rhombohedral InAlSb2 (R3m, no. 160), +0.75% biaxial strain in the (0001) plane by HSE06@PBE -> computed lowest direct bandgap 1.016 eV
Ge3Si3N8 (Imm2), -2.25% biaxial strain in the (001) plane by PBEsol -> computed lowest direct bandgap 2.142 eV
monoclinic CaLi2ZrS4 (Pc, no. 7) by HSE06 -> computed lowest direct bandgap 2.677 eV
monoclinic CdZn2O3 (Cm, no. 8), +0.75% uniaxial strain along [100] by LDA -> computed lowest direct bandgap 0.157 eV
cubic strontium titanium oxide, +2.4% uniaxial strain along [111], other dimensions held by PBEsol -> computed lowest direct bandgap 2.093 eV [experimental value: unstrained SrTiO3 (Pm-3m): smallest direct gap 3.74 eV (photoelectrolysis quantum efficiency)]
trigonal Mg6Se5Te (P3m1, no. 156) by r2SCAN -> computed lowest direct bandgap 2.257 eV
cubic perovskite lead metastannate by BLYP -> computed lowest direct bandgap 1.582 eV [experimental value: PbSnO3 (Fd-3m): band gap 2.8 eV (powder, UV-vis diffuse reflectance)]
Ge5SiN8 (R-3m), -1.5% biaxial strain in the (0001) plane by HSE06@PBE -> computed lowest direct bandgap 3.293 eV
Y3Si6N11 (P4bm) by GFN1-xTB (tight binding) -> computed lowest direct bandgap 0.481 eV
orthorhombic bismuth selenide bromide (Pnma, no. 62), -1.6% uniaxial strain along [100] by PBE+D3(BJ) -> computed lowest direct bandgap 1.575 eV [experimental value: BiSeBr (Pnma): smallest direct gap 1.54 eV (film, room-temperature photoluminescence peak)]
B1 aluminium nitride, -0.8% biaxial strain in the (111) plane by GLLB-SC -> computed lowest direct bandgap 8.294 eV [experimental value: AlN (F-43m): smallest direct gap 5.93 eV (film, spectroscopic ellipsometry)]
monoclinic In2Ga2PAs3 (Pm, no. 6), -1.2% biaxial strain in the (001) plane by PBEsol (remark: doubtful: the gap is so narrow that the bands may be crossed or inverted) -> computed lowest direct bandgap 0.084 eV
tetragonal lanthanum copper oxysulfide (P4/nmm, no. 129), +1.5% biaxial strain in the (110) plane by PBE+U -> computed lowest direct bandgap 2.082 eV [experimental value: unstrained LaCuOS (P4/nmm): band gap 3.1 eV]
Si2GeO6 (C2), -3% biaxial strain in the (001) plane by HSE06 -> computed lowest direct bandgap 6.699 eV
monoclinic RbMg4LaAs4 (P2/m, no. 10) by PBEsol -> computed lowest direct bandgap 0.932 eV
trigonal ScIn2YN4 (P3m1, no. 156) by GW (G0W0 from PBEsol) -> computed lowest direct bandgap 1.320 eV
Rh2O3(II)-type indium sesquioxide, +1% biaxial strain in the (001) plane by PBE0@PBE -> computed lowest direct bandgap 3.059 eV [experimental value: unstrained In2O3 (Ia-3): optical gap 3.7 eV (roughly, the onset of strong absorption, above a weak onset, at an unstated temperature)]
Pb2ZrSnO6 (I4/m), at 16 GPa by LDA -> computed lowest direct bandgap 2.297 eV
rhombohedral MgZnO2 (R3m, no. 160) by PBEsol+D3(BJ) -> computed lowest direct bandgap 1.649 eV [experimental value: MgZnO2 (alloy, P63mc): band gap 4.5 eV (film)]
α-quartz silicon dioxide, -1% biaxial strain in the (0001) plane by HSE06@PBE -> computed lowest direct bandgap 7.877 eV [experimental value: unstrained SiO2 (P42/mnm): optical gap 8.75 eV (single crystal, 290 K, optical absorption threshold)]
monoclinic BT2 (C2, no. 5), -3.6% biaxial strain in the (100) plane by PBEsol -> computed lowest direct bandgap 2.567 eV
triclinic SrFe2P4O14 (P-1, no. 2), spins alternating (001) planes by HSEsol -> computed lowest direct bandgap 3.726 eV, largest on-site spin moment 4.297 μ_B
tetragonal SnSi4Ge5 (I-4, no. 82), +1.6% uniaxial strain along [001], other dimensions held by HSE06@PBE -> computed lowest direct bandgap 1.635 eV
monoclinic Ge2STe (Cm, no. 8), -2.25% biaxial strain in the (100) plane, other dimensions held by PBE0@PBE (remark: doubtful: the step to a band edge, which was taken from another method's bands, may not hold here) -> computed lowest direct bandgap 1.015 eV
trigonal LaAgOTe (P3m1, no. 156) by HSE06+D3(BJ) -> computed lowest direct bandgap 0.378 eV
SnGeS2Se2, sheet by r2SCAN -> computed lowest direct bandgap 0.710 eV
CsRbSn2I6 (P4/mmm) by LAK -> computed lowest direct bandgap 0.680 eV [experimental value: Cs0.5Rb0.5SnI3 (alloy, Pnma): band gap 1.5 eV (film, photoluminescence peak)]
trigonal WMoSe3Te (P3m1, no. 156), -3.6% biaxial strain in the (0001) plane, other dimensions held by HSE06@PBE -> computed lowest direct bandgap 1.635 eV
rhombohedral Pb4SnS4Se (R3m, no. 160), -1.6% biaxial strain in the (11-20) plane by PBE (remark: doubtful: the gap is so narrow that the bands may be crossed or inverted) -> computed lowest direct bandgap 0.159 eV
monoclinic GaAlAs2 (Cm, no. 8) by HSEsol -> computed lowest direct bandgap 1.862 eV
orthorhombic K2AgBi (Cmcm, no. 63), -0.75% uniaxial strain along [100] by PBEsol -> computed lowest direct bandgap 0.930 eV
tetragonal Cs2ClBr (P4/mmm, no. 123), +1.2% biaxial strain in the (001) plane by GW (G0W0 from LDA) -> computed lowest direct bandgap 6.963 eV